AuP2Se6V (P1); HSE06; calculated band gap: 1.42 eV
Al3C4Y5 (P4/mbm); r²SCAN+rVV10; density: 4.59 g/cm³; energy above competing phases: 4 meV/atom; cohesive energy: 5.86 eV/atom; states at Fermi level: 0.35 per eV per atom
Nb2Mo (I4/mmm), (110) surface; r2SCAN (remark: on (110), with the saddle 0.48 eV below the gas); barrier to splitting gaseous H2O in r2SCAN: 0.00 eV
BiHg2La (P4/mmm); r²SCAN+rVV10; energy of formation: -0.63 eV/atom
AlCo3Mn2 (P-3m1); r2SCAN; bulk modulus: 201 GPa
C2PtRb2 (P-3m1); r²SCAN+rVV10; volume: 25.6 Å³/atom; vs experiment: volume = 26.08 Å³/atom (diffraction)
AuCs2K2 (P4/mmm); r²SCAN+rVV10; shear modulus: 3 GPa; Young's modulus: 7 GPa
Li2PbGeS4 (I-42m); an optimally tuned hybrid (PBE-based, with a spin-orbit correction); calculated excess of the least direct gap over the band gap, by the optimally tuned hybrid: 0.05 eV
CsP3Zn4 (P4/mmm), start: r²SCAN, carriers: electrons; G₀W₀@r²SCAN, with spin-orbit coupling where it matters, averaged at 300 K, over all directions; mean electron mass by G0W0: 0.26 mₑ
Al2BaGe2 (Pnma); r2SCAN; volume: 24.1 Å³/atom; vs experiment: volume = 23.98 Å³/atom (diffraction)
(20-1)-oriented MoO56Se7Te16 surface (Cm); r²SCAN+rVV10; surface energy: 0.35 J/m2
Rb2As3 (Fmmm); r²SCAN+rVV10; shear modulus: 8 GPa; Young's modulus: 20 GPa
α-CoV2O6 (C2/m); r²SCAN+U+rVV10; shear modulus: 52 GPa; Young's modulus: 133 GPa
HfSi7Zr16 (I422); r2SCAN; net moment: 0.00 μB/atom
Bi2MgO4 (C2/m); HSE06; calculated least direct gap: 3.77 eV
BiAlTeO6 (P312); G₀W₀@r²SCAN (with r²SCAN's spin-orbit coupling added); calculated least direct gap by G0W0 with spin-orbit coupling: 4.02 eV; calculated excess of the least direct gap over the band gap by G0W0 with spin-orbit coupling: 0.04 eV
Ag2HgSe2SiTe2 (C2), point defect Sb_Te; r²SCAN+rVV10, against HSE06's band edges; defect's deepest level, from the nearer band edge: 0.40 eV; defect's acceptor level, above the valence-band top: 0.60 eV; defect's classical barrier to capture: 0.31 eV; peak energy of the acceptor's emission: 0.44 eV
ClK3Te (Pnma); HSE06; calculated band gap: 2.79 eV
CeO6Sr2Ta (C2/m); r²SCAN+rVV10 (remark: the magnetic order is undecided); largest atomic moment: 0.92 μB; magnetisation: 0.08 T; lead of parallel spins over the best other order: 0.0 meV per magnetic atom
Ge26NaTe27 (Fm-3m); HSEsol; density: 6.38 g/cm³; energy above competing phases: 35 meV/atom
Ta8Ru (I4/mmm); r²SCAN+rVV10; energy of formation: -0.15 eV/atom
(010)-oriented CrB-type BTa surface, slab: large; BEEF-vdW, on RPBE's structures; adsorption energy of H by BEEF-vdW: -0.92 eV
CdNTi2 (P63/mmc); r2SCAN; density: 6.47 g/cm³; cohesive energy: 4.91 eV/atom; states at Fermi level: 0.484 per eV per atom
AlCu2GaS4 (I-4); r²SCAN+rVV10; energy of formation: -0.84 eV/atom